Computed values

K2NaFeO3 in Cmce; r²SCAN; ΔHf -1.56 eV per atom
Sc7In8NbF48 in R-3; r²SCAN (remark: the magnetic order is undecided); maximum magnetic moment on an individual atom 1.03 Bohr magnetons; volume magnetization μ0M 0.02 T; energy of the lowest non-ferromagnetic order relative to the ferromagnetic state 0.0 meV per magnetic atom
Cd3Se2S in Cc, interstitial N; the study of a defect (r2SCAN+rVV10, against HSE06's band edges); defect formation energy at mid-gap under the most favorable growth conditions 4.08 eV; energy to form the interstitial from its elemental reservoir at a mid-gap Fermi level 3.05 eV
TiTaC2 in R-3m; r2SCAN+rVV10; crystallographic density Dx 9.91 g/cm³; E_hull (compound itself excluded from the hull) 9 meV/atom; atomization energy per atom 8.10 eV per atom; density of states at the Fermi energy 0.28 per eV per atom
Pr2Pd2Cd in P4/mbm; r²SCAN; lowest energy change on exchanging the positions of two dissimilar atoms 1.30 eV
Sc3Bi2Se in P63/mmc, (10-13) surface; r2SCAN+rVV10; surface energy per unit area 1.01 J m⁻²
Cs3GaSe3 in P21/c, neutral Ga vacancy; r²SCAN; vacancy-induced change in total magnetic moment 1 Bohr magnetons
LaV3O9 in P21/m; HSE; calculated minimum vertical gap between the valence and conduction bands 4.22 eV
Ga7Te10 in R32, P on Te's site; the study of a defect (r2SCAN+rVV10, against HSE06's band edges); defect formation energy at mid-gap under the most favorable growth conditions 0.46 eV
HfV2O6 in Pbcn; r2SCANh; ΔHf -3.07 eV per atom
Hf6FeGa2 in P-62m; GGA-PBEsol; atomic volume 18.6 Å3/atom
ZrOs2 in P63/mmc, (20-23) surface; r²SCAN; surface energy per unit area 2.89 J m⁻²
La6Au2N in P21/c, neutral N vacancy, N-rich; r²SCAN; energy of formation 3.20 eV
perovskite NdCrO3; HSE (remark: 4f levels left out); calculated minimum vertical gap between the valence and conduction bands 4.47 eV; vs measured: optical gap = 3.1 eV (at room temperature, from a Tauc plot of absorption, on a polycrystal)
KBiCu2S3 in P-1, (2-10) surface; r2SCAN+rVV10; surface energy per unit area 0.45 J m⁻²
Ba3ZnTa2O9 in P-3m1; r²SCAN; modulus of elasticity in shear 74 GPa; Young's modulus E 190 GPa
NiAl2 in Fm-3m; r²SCAN; magnetic moment 0.00 Bohr magnetons per atom
Ba8Ca8Mo7SeF56 in P1, (01-1) surface; r2SCAN+U; surface energy per unit area 0.48 J m⁻²
CsCdBr3 in P63/mmc, start: r²SCAN; GW (G0W0 from r2SCAN); calculated Eg 5.19 eV; vs measured: optical gap = 4.1 eV (experimental value quoted from earlier work)
AgAlTe2 in I-42d, neutral Ag vacancy; r2SCAN with the RPA's correction; RPA-corrected silver vacancy formation energy 0.96 eV
LuZnFeO4 in R3m, ion: O, by: vacancy, directions: 3; r2SCAN (on a learned potential's structures, which DFT didn't relax again where its forces were small, with any size correction from that potential's own relaxations) (remark: here with no correction for the supercell's size); 3D percolation barrier for vacancy-mediated O migration 2.36 eV
Ba8HfTi7O24 in I4mm, (110) surface; r²SCAN; surface energy per unit area 1.36 J m⁻²
MnCoGe in P63mc; r²SCAN; crystallographic density Dx 8.05 g/cm³; E_hull (compound itself excluded from the hull) 66 meV/atom; atomization energy per atom 4.12 eV per atom; density of states at the Fermi energy 0.35 per eV per atom
Mg4Ag2Ga5 in P2/m; r²SCAN; atomic volume 18.2 Å3/atom
LiTi4N5 in C2/m, (101) surface; r²SCAN; work function 3.06 eV
SrPd4Bi12 in Im-3; r2SCAN+rVV10; atomic volume 28.5 Å3/atom
Ba8NiNb7O28 in Cm; HSEsol (remark: the magnetic order is undecided); magnetic moment 0.11 Bohr magnetons per atom
NaScGe2O6 pyroxene; HSE; calculated minimum vertical gap between the valence and conduction bands 5.70 eV
IrGe2 in Fm-3m; r²SCAN; crystallographic density Dx 10.82 g/cm³; E_hull (compound itself excluded from the hull) 52 meV/atom; atomization energy per atom 5.18 eV per atom; density of states at the Fermi energy 0.38 per eV per atom
K3GaTe3 in P21/c; DD-r2SCANH with spin-orbit coupling; difference between the lowest direct and fundamental band gaps (E_dir − Eg) in DD-r2SCANH 0.00 eV
fcc Th, (111) surface; r²SCAN; surface energy per unit area 1.11 J m⁻²
PdSi26C27 in F-43m; r²SCAN; ΔHf -0.20 eV per atom